YbPd2Si2 (I4/mmm): theory against experiment

### Lattice constant c
| source | value | notes |
|---|---|---|
| r2SCAN meta-GGA | 9.751 Å | calculated |
| measured | 9.872 Å | tetragonal ThCr2Si2-type, ceramic |

### Lattice constant a
| source | value | notes |
|---|---|---|
| r2SCAN meta-GGA | 4.134 Å | calculated |
| measured | 4.099 Å | ThCr2Si2 type |
| measured | 4.093 Å | tetragonal ThCr2Si2-type, ceramic |

### Band gap
| source | value | notes |
|---|---|---|
| HSE06 hybrid DFT | 0.00 eV | calculated |
| r2SCAN meta-GGA | 0.00 eV | calculated |
| r2SCAN+rVV10 | 0.00 eV | calculated |
| measured | 0 eV | ThCr2Si2 type, a metal, no gap |